Calculated properties

We ran PET-MAD-S 1.6 (machine-learned potential) on TaNb2Si3C6 (space group P3m1) (remark: without LO-TO splitting) and found that its top zone-centre optical mode is 858 1/cm.
When SrCuZnGe2 (space group I-4m2) (+1.5% isotropic strain within the (001) plane) is calculated with PBEsol, the near-Fermi-level density of states (DOS, window half-width ≈ 0.2 eV) is 0.252 states/eV per atom and the E_strain is 2.821 meV/atom.
When In3GaPAs3 (space group R3m) (uniaxially strained by -3% along [11-20]) is calculated with PBEsol, the volume per atom is 25.8 Å³/atom.
We ran PBEsol on ZnIn2Se4 (zinc indium selenide) (space group Fd-3m) and found that its E − E(Aem2) is 25.6 meV/atom.
When zinc-blende ZnS (space group F-43m) is calculated with LDA, the volume per atom is 18.5 Å³/atom. When ZnS (F-43m) is measured, the volume is 19.78 Å³/atom (diffraction).
We ran PBEsol on rock-salt lead(II) telluride (space group Fm-3m) (+0.5% isotropic strain within the (001) plane) and found that its softest optical mode frequency at q = 0 (negative if unstable) is 38.26 1/cm.
When α-Ga2O3 (space group R-3c) (+1% biaxial strain in the (0001) plane) is calculated with GFN1-xTB (tight binding), the E_strain is 1.914 meV/atom and the avg. in-plane stress (+ = tension) is 2.870 GPa.
We ran SevenNet-0 (machine-learned potential) on Cd3BN3 (space group P4/mmm) and found that its softest optical mode frequency at q = 0 (negative if unstable) is 50.52 1/cm.
We ran PBE on HfCoNiSi2 (space group I-4m2) (uniaxially strained by +1.5% along [001]) and found that its total magnetic moment per atom is 0.13 μB/atom.
When SrZrSb2 (space group R-3m) is calculated with PET-MAD-S 1.6 (machine-learned potential), the softest optical mode frequency at q = 0 (negative if unstable) is 99.54 1/cm.
When zinc-blende AlAs (space group F-43m) is calculated with LDA, the G_VRH is 41.17 GPa, the isotropic Young's modulus in the Voigt–Reuss–Hill (VRH) scheme is 104.5 GPa, the single-crystal elastic constant C11 is 112.7 GPa, the single-crystal elastic constant C12 is 57.09 GPa and the single-crystal elastic constant C44 is 53.55 GPa. In the lab, it shows a shear modulus of 44 GPa, a Young's modulus of 116 GPa, a C11 of 120.5 GPa (cubic, 298 K), a C12 of 57.5 GPa (zincblende) and a C44 of 57.2 GPa (zinc blende, 300 K).
When Mg2SmNd (space group Fm-3m) (fixed Li2SmNd cell) is calculated with r2SCAN, the near-Fermi-level density of states (DOS, window half-width ≈ 0.2 eV) is 3.624 states/eV per atom, the mean magnitude of the group velocity on the Fermi surface is 0.881 10⁵ m/s, the spin polarization near E_F is 78.02 % and the maximum spin magnetic moment on a single atom is 5.841 μ_B.
When Li2Pd2PtSN8 (space group C2/m) (+0.75% shear, axes [010] and [001]) is calculated with PET-OMat-S (machine-learned potential), the E_strain is 0.092 meV/atom and the shear stress component is 0.285 GPa.
When rosiaite (lead metaantimonate) (+1.6% isotropic strain within the (10-10) plane) is calculated with r2SCAN, the static ε_r is 18.6.
We ran PBEsol on Mn3Ru3In2C2 (space group Pmmm) (remark: not the ground state) and found that its spin polarization near E_F is -27.31 %, its maximum spin magnetic moment on a single atom is 2.283 μ_B and its energy per atom referenced to the P-4m2 atomic arrangement is -10.34 meV/atom.
When LaGa2 (space group P6/mmm) is calculated with PBEsol, the density of states at the Fermi level is 0.529 states/eV per atom and the mean magnitude of the group velocity on the Fermi surface is 4.866 10⁵ m/s.
When TbRhSi3 (space group I4mm) (+1.5% biaxial strain in the (001) plane) is calculated with PBE, the length of lattice vector a is 4.239 Å, the cell length c is 9.701 Å, the mass per unit volume is 6.594 g cm⁻³, the avg. NN distance r_NN is 2.506 Å, the distance from silicon to the closest atom in its first coordination shell is 2.337 Å and the maximum first-shell Si–neighbour separation r_max is 2.568 Å.
We ran HSE06 on tetragonal BTO and found that its computed smallest valence-to-conduction band gap at the same k-point is 3.704 eV. When it is measured, the smallest direct gap is 3.05 eV (298 K, optical absorption).
When AlNi (space group R-3m) is calculated with PET-MAD-S 1.6 (machine-learned potential), the volume per atom is 12.2 Å³/atom. In the lab, AlNi (Pm-3m) shows a volume of 11.96 Å³/atom (diffraction).
When Li4ScNbN4 (space group P2/m) (-3% uniaxial strain along [100]) is calculated with PBE, the directionally averaged hole effective mass (harmonic mean) is 0.463 m_0.
We ran PBE on Al2AsSb (space group P3m1) (+1.5% uniaxial strain along [1-100]) and found that its length of lattice vector a is 4.262 Å, its cell length c is 6.938 Å, its mass per unit volume is 3.852 g cm⁻³, its avg. NN distance r_NN is 2.548 Å, its distance from aluminum to the closest atom in its first coordination shell is 2.498 Å and its maximum first-shell Al–neighbour separation r_max is 2.697 Å.
When Ti2Ni (space group I4/mcm) is calculated with r2SCAN+rVV10 (remark: doubtful: it includes the strain energy of another functional's geometry), the enthalpy of formation is -0.26 eV/atom. When Ti2Ni (Fd-3m) is measured, the formation enthalpy is -83.68 kJ/mol (298 K).
We ran PBE on In7P4As3 (space group Cm) (remark: doubtful: it includes the strain energy of another functional's geometry) and found that its enthalpy of formation is -0.24 eV/atom.
We ran PBEsol on Ru2Ir5Co5 (space group P3m1) and found that its enthalpy of formation is 0.09 eV/atom.
We ran LDA on SnSb (tin antimonide) (space group P-6m2) and found that its near-Fermi-level density of states (DOS, window half-width ≈ 0.2 eV) is 0.498 states/eV per atom.
We ran PBE on AuAl2Bi2 (space group C2/c) (remark: doubtful: it includes the strain energy of another functional's geometry) and found that its enthalpy of formation is -0.03 eV/atom.
When rutile vanadium dioxide (space group P4_2/mnm) (spins antiparallel between neighbouring (101) planes) is calculated with PBE, the computed band gap is 0.00 eV. In the lab, VO2 (P21/c) shows a band gap of 0.6 eV.
When In4N3Cl3 (space group Cm) (+1% isotropic strain within the (001) plane) is calculated with PBEsol, the E_strain is 0.936 meV/atom and the avg. in-plane stress (+ = tension) is 0.798 GPa.
When Sr2HfSnO6 (space group C2/m) is calculated with HSE06, the computed band gap is 5.87 eV.
We ran GFN1-xTB (tight binding) on NbSe2 (niobium diselenide) (space group R-3m) and found that its softest optical mode frequency at q = 0 (negative if unstable) is 108.4 1/cm.
We ran PBE on a sheet of C (-1% uniaxial strain in its plane, at right angles to a shortest lattice vector) (remark: doubtful: the k-mesh, or the interpolation on it, may be too coarse) and found that its avg. NN distance r_NN is 1.409 Å, its distance from carbon to the closest atom in its first coordination shell is 1.409 Å, its maximum first-shell C–neighbour separation r_max is 1.423 Å and its in-plane transverse strain is 0.289 %.
When Sn3GeO8 (space group Cm) (on the lattice of Ti3GeO8) is calculated with PBE, the computed smallest valence-to-conduction band gap at the same k-point is 2.248 eV.